{"formula": "wurtzite GaN", "sg": "P63mc", "case": "-1.5% biaxial strain in the (0001) plane", "xc": "PBE+D3(BJ)", "effective mass of electrons [m_e]": 0.17, "experimental value": "unstrained GaN (P63mc): electron mass = 0.22 m_e (300 K, experimental literature value)"}
{"formula": "Na2HCl", "sg": "R-3m", "xc": "GGA-PBEsol", "bulk modulus K [GPa]": 24}
{"formula": "CdI2-type HfSe2", "xc": "GGA-PBE", "theoretical E_gap [eV]": 0.36, "experimental value": "band gap = 1.13 eV (CdI2 type, indirect, optical absorption)"}
{"formula": "VTiSi2", "sg": "Cmmm", "xc": "r²SCAN", "density of electronic states g(E) within roughly 0.2 eV on either side of the Fermi level [states/eV per atom]": 0.581, "avg. Fermi velocity vF [10⁵ m/s]": 3.640}
{"formula": "hexagonal La2HfN2S2", "sg": "P-6m2", "xc": "MACE-MPA-0 (machine-learned potential)", "formation enthalpy [eV atom⁻¹]": -1.45}
{"formula": "pyrochlore La2Ti2O7", "xc": "LDA", "cell volume per atom [Å³ per atom]": 12.4, "experimental value": "La2Ti2O7 (P21): volume = 12.65 Å³/atom (diffraction)"}
{"formula": "orthorhombic PbTiCSn", "sg": "Pmm2", "xc": "GGA-PBEsol", "remark": "doubtful", "avg. Fermi velocity vF [10⁵ m/s]": 3.895}
{"formula": "W2MoS6", "sg": "P3m1", "case": "+1.5% biaxial strain in the (0001) plane", "xc": "r²SCAN+D3(BJ)", "remark": "without LO-TO splitting", "highest Γ-point phonon frequency [1/cm]": 467}
{"formula": "trigonal PtS2", "sg": "P-3m1", "xc": "PBE+D3(BJ)", "frequency of the lowest Γ-point optical mode (negative values denote imaginary frequencies) [1/cm]": 292.1}
{"formula": "trigonal SnO2", "sg": "P3121", "xc": "HSE06@PBE", "theoretical E_gap [eV]": 3.29, "experimental value": "SnO2 (P42/mnm): band gap = 3.5 eV (n-type electrode)"}
{"formula": "monoclinic Pb6S3Se2Te", "sg": "P2/m", "case": "-1% [100] uniaxial strain", "xc": "GGA-PBEsol", "cell volume per atom [Å³ per atom]": 27.8}
{"formula": "monoclinic PtCrO2", "sg": "C2/m", "xc": "GGA-PBE", "cell volume per atom [Å³ per atom]": 11.3}
{"formula": "cubic MgGa3", "sg": "Pm-3m", "xc": "rev-vdW-DF2", "bulk modulus K [GPa]": 49}
{"formula": "trigonal ZnSiN2", "sg": "P3m1", "xc": "PET-OMat-S (machine-learned potential)", "elastic stiffness constant C44 [GPa]": 72.79, "VRH Poisson's ratio": 0.265, "speed of sound (longitudinal, polycrystalline) [km/s]": 7.756, "speed of sound (shear waves, polycrystal) [km/s]": 4.384, "θD from the mean sound velocity [K]": 657.3}
{"formula": "cubic Mg3V2Ga", "sg": "Fd-3m", "xc": "GGA-PBE", "maximum local spin moment [Bohr magnetons]": 0.000}
{"formula": "CdSnO2", "sg": "Cmc21", "xc": "HSE06@PBE", "theoretical E_gap [eV]": 0.86}
{"formula": "LuNbS6", "case": "sheet, +3% uniaxial strain in its plane, at right angles to a shortest lattice vector", "xc": "GGA-PBEsol", "theoretical E_gap [eV]": 0.00}
{"formula": "orthorhombic Nb2O5", "sg": "Pbam", "xc": "r²SCAN", "remark": "doubtful: it includes the strain energy of another functional's geometry", "total-energy difference E − E_Cmmm [meV/atom]": 67.52}
{"formula": "marcasite-type OsP2", "sg": "Pnnm", "xc": "GGA-PBEsol", "cell volume per atom [Å³ per atom]": 14.6, "experimental value": "volume = 14.64 Å³/atom (diffraction)"}
{"formula": "Cu2STe", "sg": "Cm", "xc": "optB88-vdW", "density of electronic states g(E) within roughly 0.4 eV on either side of the Fermi level [states/eV per atom]": 0.789}
{"formula": "rhombohedral Co3NiGeSi3", "sg": "R3", "xc": "PET-OMat-S (machine-learned potential)", "frequency of the lowest Γ-point optical mode (negative values denote imaginary frequencies) [1/cm]": 156.5}
{"formula": "Cs2SnPbCl3Br3", "sg": "Pm", "xc": "LDA", "cell volume per atom [Å³ per atom]": 33.8}
{"formula": "Sb2O3", "sg": "Fd-3m", "case": "+1% biaxial strain in the (001) plane", "xc": "rev-vdW-DF2", "cell volume per atom [Å³ per atom]": 17.3, "experimental value": "unstrained Sb2O3 (Fd-3m): volume = 17.10 Å³/atom (diffraction)"}
{"formula": "trigonal GeBi3SbTe7", "sg": "P3m1", "xc": "LDA", "theoretical smallest direct gap [eV]": 0.346}
{"formula": "trigonal TaMo3N4", "sg": "P-3m1", "xc": "LDA", "density of electronic states g(E) within roughly 0.2 eV on either side of the Fermi level [states/eV per atom]": 0.357}
{"formula": "stannite-type CuZn2GaS4", "case": "-1% [001] uniaxial strain", "xc": "PET-MAD-S 1.6+D3(BJ) (machine-learned potential)", "E(ε) − E(0) [meV/atom]": 0.293, "σ (uniaxial, tension positive) [GPa]": -0.505}
{"formula": "cubic Cu2NiAl", "sg": "F-43m", "xc": "PET-OMat-S (machine-learned potential)", "frequency of the lowest Γ-point optical mode (negative values denote imaginary frequencies) [1/cm]": 167.2}
{"formula": "PtPdNi2Si2Ge2", "sg": "Pm", "xc": "r²SCAN", "density of electronic states g(E) within roughly 0.2 eV on either side of the Fermi level [states/eV per atom]": 0.342}
{"formula": "anti-Ruddlesden-Popper Ba4Sb2O", "sg": "I4/mmm", "xc": "MACE-MPA-0 (machine-learned potential)", "cell volume per atom [Å³ per atom]": 37.2, "experimental value": "volume = 33.55 Å³/atom (diffraction)"}
{"formula": "hexagonal Ag2GaSn", "sg": "P-6m2", "xc": "PET-MAD-S 1.6 (machine-learned potential)", "elastic stiffness constant C44 [GPa]": 3.44, "VRH Poisson's ratio": 0.446, "speed of sound (longitudinal, polycrystalline) [km/s]": 2.985, "speed of sound (shear waves, polycrystal) [km/s]": 0.933, "θD from the mean sound velocity [K]": 117.2}
{"formula": "tetragonal ordered Sn0.5Ge0.5Se", "sg": "P4mm", "xc": "rVV10", "theoretical smallest direct gap [eV]": 0.569}
{"formula": "trigonal ordered MoS1.5Se0.5", "sg": "P3m1", "case": "(0001)-plane biaxial strain: -1.5%", "xc": "GFN1-xTB (tight binding)", "remark": "doubtful: it relaxed to a cell whose proportions differ from the given one's by over 8%", "theoretical E_gap [eV]": 0.97, "experimental value": "MoS1.5Se0.5 (alloy, P63/mmc): optical gap = 1.79 eV (1 layer, photoluminescence)"}